## cubic GaP in F4̄3m, in the unit cell of InP
PBEsol+D3 results
remark: without LO-TO splitting
maximum zone-center phonon frequency (no LO-TO splitting): 274 1/cm
experiment: unstrained GaP (zinc blende, F-43m): highest zone-centre phonon = 367 cm⁻¹ (Raman spectroscopy)

## monoclinic W₂HfSnTe₈ in C2/m
PET-MAD-S 1.6 (machine-learned potential) results
remark: without LO-TO splitting
maximum zone-center phonon frequency (no LO-TO splitting): 196 1/cm

## Heusler MnNi₂Ge
PET-OMat-S (machine-learned potential) results
remark: without LO-TO splitting
maximum zone-center phonon frequency (no LO-TO splitting): 241 1/cm

## 1T-PtSe₂
PBE+D3(BJ) results
remark: without LO-TO splitting
maximum zone-center phonon frequency (no LO-TO splitting): 217 1/cm

## Si3Ge5 in Pmm2, -1.5% biaxial strain in the (100) plane
DFT (PBEsol) results
remark: without LO-TO splitting
maximum zone-center phonon frequency (no LO-TO splitting): 479 1/cm

## wurtzite InN
PBE+D3 results
remark: without LO-TO splitting
maximum zone-center phonon frequency (no LO-TO splitting): 541 1/cm
experiment: InN (F-43m): highest zone-centre phonon = 457 cm⁻¹ (film, Raman scattering)

## orthorhombic PbSrTi₂O₆ in Amm2
DFT (PBEsol) results
remark: without LO-TO splitting
maximum zone-center phonon frequency (no LO-TO splitting): 720 1/cm

## 2H graphite (C)
DFT (LDA) results
remark: without LO-TO splitting
maximum zone-center phonon frequency (no LO-TO splitting): 1583 1/cm
experiment: highest zone-centre phonon = 1587 cm⁻¹ (graphite, single crystal, E1u mode, infrared-active)